Simulation summary

| formula | space group | system | method | remark | result | experiment |
|---|---|---|---|---|---|---|
| ThGeO4 | I41/amd | - | MACE-MPA-0 (machine-learned potential) | - | formation energy per atom -3.0 eV/atom | - |
| TiIrO4 | Cmmm, #65 | neutral titanium monovacancy (VTi), 24-atom cell, chemical potentials of the pure elements | GGA-PBEsol | doubtful: it includes the strain energy of another functional's geometry | formation enthalpy 9.4 eV | - |
| Cd2Hg2MgZnTe6 | C2 | - | MACE-MPA-0 (machine-learned potential) | - | S-wave velocity of the polycrystalline material 1.540 km/s; θ_D from the mean sound velocity 156.7 K | - |
| Ru2NiAl3 | Cmmm | Au substituting for Ru, under +0.75% of biaxial strain in the (001) plane, 25% Au | LDA | - | density of states within about 0.4 eV of the Fermi energy 0.355 states/eV per atom | - |
| LaCu2In | Fm-3m, #225 | platinum substitutional on copper (PtCu), substitution level 1/16 | GGA-PBE | - | density of states within about 0.4 eV of the Fermi energy 0.447 states/eV per atom | - |
| Si3CGe2 | Cm | neutral Si vacancy (site 3 of 6), 36-atom cell, from the pure elements | GGA-PBE | - | formation enthalpy 1.3 eV | - |
| TaWN2 | Imm2, #44 | - | GGA-PBEsol | - | density of states within about 0.2 eV of the Fermi energy 0.366 states/eV per atom | - |
| FeB-type HfSi | - | - | PET-OMAD-S (machine-learned potential) | - | cell volume per atom 17 Å^3/atom | volume 16.97 Å³/atom (diffraction) |
| (100) TiNiAl2 surface | I4/mmm, #139 | film 6.5 angstroms in thickness | r²SCAN | doubtful: it includes the strain energy of another functional's geometry | surface energy σ 1.5 J m⁻² | - |
| (110) NiIr surface | P4/mmm, #123 | film 11.3 angstroms in thickness | GGA-PBE | - | density of states within about 0.2 eV of the Fermi energy 1.586 states/eV per atom | - |
| 2H-ZnS | - | iron substitutional on zinc (FeZn), doped with 12.5% iron | HSE06 | - | calculated E_LUMO − E_HOMO 2.953 eV; total magnetization of the cell 4 μ_B; largest local magnetic moment (spin contribution) 3.534 μ_B | - |
| L10 FePd | P4/mmm | (110) surface, 5.7 Å film | CHGNet 0.3.0 (machine-learned potential) | - | surface energy σ 1.0 J m⁻² | - |
| (100) ordered W0.5Mo0.5 surface | Cmmm, #65 | film 9.4 angstroms in thickness | GGA-PBEsol | - | nearest-neighbor distance averaged over all atoms 2.640 Å; height difference between the highest and lowest nuclei in the film 7.574 Å; shortest interatomic distance 2.603 Å | - |
| cubic diamond (C) | - | (111)-oriented surface, hydrogen-terminated film, 8.2 Å thick | PET-OMat-S (machine-learned potential) | - | γ (relative to bulk and molecular H2) -1.000 J m⁻² | - |
| (101) LuBa2Cu3O6 surface | P4/mmm, #123 | film 3.6 angstroms in thickness | r2SCAN+D4 | doubtful: it includes the strain energy of another functional's geometry | surface energy σ 1.1 J m⁻² | - |
| NiAl3 | Cmmm | neutral Ni vacancy, 48-atom cell | GGA-PBEsol | - | density of states within about 0.4 eV of the Fermi energy 0.408 states/eV per atom | - |
| 2H-SnS2 | P-3m1, #164 | 2D sheet, 3 ML | GGA-PBE | - | VBM depth below vacuum 6.7 eV | SnS2 (P-3m1): ionisation energy 6.44 eV (single crystal, 300 K, slight surface contamination, possible band bending, XPS) |
| ordered Sn0.125Ge0.125Si0.75O2 | Fmmm, #69 | - | PBE+D3(BJ) | doubtful: it includes the strain energy of another functional's geometry | formation energy per atom -2.4 eV/atom | - |
| (010) InSe surface | Pnnm, #58 | film 22.1 angstroms in thickness | GGA-PBEsol | - | nearest-neighbor distance averaged over all atoms 2.676 Å; height difference between the highest and lowest nuclei in the film 19.35 Å; shortest interatomic distance 2.643 Å | - |
| HfNi2Si2 | I4/mmm, #139 | - | GGA-PBE | - | a-axis lattice constant 3.755 Å; cell parameter along the c axis 9.694 Å; density 8.552 g cm⁻³; nearest-neighbor distance averaged over all atoms 2.393 Å; shortest interatomic distance 2.267 Å | - |
| PbSbAsO6 | P-31c, #163 | - | SevenNet-l3i5 (machine-learned potential) | doubtful: the cell and its end members may not have kept one structure | alloy formation enthalpy from the P-31m parent compounds PbAs2O6 and PbSb2O6 11.73 meV/atom | - |
| ZrGeTe4 | Cmc21, #36 | - | PW91 | - | calculated direct band gap 0.469 eV | - |
| (101) Hf2Ga surface | I4/mcm, #140 | film 4.2 angstroms in thickness | GGA-PBE | - | density of states within about 0.2 eV of the Fermi energy 1.260 states/eV per atom | - |
| (110) GeSe2 surface | I-42d, #122 | film 12.9 angstroms in thickness | r2SCAN+D3(BJ) | - | VBM depth below vacuum 6.4 eV | - |
| Sn3ZnO4 | I4mm, #107 | antimony substitutional on tin (SbSn) (site 1 of 2), doped with 8.33% antimony | LDA | - | calculated widest gap in the density of states around E_F 1.056 eV; calculated E_LUMO − E_HOMO 0.000 eV | - |
| ordered InP0.5Sb0.5 | R3m, #160 | neutral phosphorus interstitial (P_{i}), 28-atom cell, chemical potentials of the pure elements | PET-OMat-S (machine-learned potential) | - | formation enthalpy 1.5 eV | - |
| (110) Fe2CoAu surface | Pmmm, #47 | film 4.3 angstroms in thickness | LDA | doubtful: it includes the strain energy of another functional's geometry | surface energy σ 2.0 J m⁻² | - |
| Ta2O5 | Cmmm | Nb substituting for Ta, 1 in 8 | PBE0@PBE | - | calculated widest gap in the density of states around E_F 4.559 eV; calculated E_LUMO − E_HOMO 4.559 eV | undoped Ta2O5 (Amm2): band gap 4.0 eV (powder, diffuse reflectance) |
| (001) orthorhombic PtSi surface | Pnma, #62 | film 5.9 angstroms in thickness | GGA-PBEsol | - | work function 4.7 eV | PtSi (Pnma): work function 4.97 eV |
| WMo2S6 | Cm, #8 | 2D sheet, thickness 1 layer | GGA-PBEsol | - | CBM depth below vacuum 4.3 eV | - |
| HfSn3S4Se4 | - | 2D sheet | LDA | - | VBM depth below vacuum 6.5 eV | - |
| ordered Cd0.6Zn0.4S0.8Se0.2 | Cm, #8 | neutral sulfur monovacancy (VS) (site 3 of 4), periodic cell with 30 atoms | GGA-PBE | - | mean radial shift ⟨Δr⟩ of the defect's first neighbours (negative if inward) 0.100 Å; maximum host-atom displacement 0.746 Å | - |